Simulation summary

crystal, symmetry, functional, heat of formation [eV per atom], experiment
TeBiBr, P3m1, PET-OMat-S+D3(BJ) (machine-learned potential), -0.60, "formation enthalpy -127.2 kJ/mol, or -0.4394 eV/atom (298 K, from decomposition vapour pressure data)"
tetragonal Li4OBrI, I4mm, MACE-MPA-0 (machine-learned potential), -1.67, -
tetragonal Hf2RuZn, P4/mmm, AM05, -0.47, -
K4ZnBi2, R-3m, r2SCAN meta-GGA, -0.48, -
tetragonal Ti4PdHg, P4/mmm, GGA-PBEsol, -0.31, -
monoclinic Ga4Se3S2, C2/m, GGA-PBEsol, -0.49, -
orthorhombic Pb3Si2C3, Fmm2, r2SCAN meta-GGA, 0.72, -
orthorhombic WPt2, Immm, SevenNet-0 (machine-learned potential), -0.39, -